LiFe6Ge4 (R-3m): calculated and measured properties

Volume: calculated: DFT-PBEsol 12.36 Å³/atom; PET-OMat-S (machine-learned potential) 12.93 Å³/atom; DFT-r2SCAN 13.14 Å³/atom; MACE-MPA-0 (machine-learned potential) 12.98 Å³/atom; SevenNet-l3i5 (machine-learned potential) 12.97 Å³/atom; DFT-PBE 12.95 Å³/atom | measured: 13.13 Å³/atom (diffraction)
Lattice constant c: calculated: DFT-PBE 19.65 Å; DFT-PBEsol 19.14 Å | measured: 19.66 Å (rhombohedral, hexagonal axes); 19.675 Å (powder X-ray diffraction)
Lattice constant a: calculated: DFT-PBE 5.015 Å; DFT-PBEsol 4.96 Å | measured: 5.052 Å (powder X-ray diffraction); 5.045 Å (rhombohedral, hexagonal axes)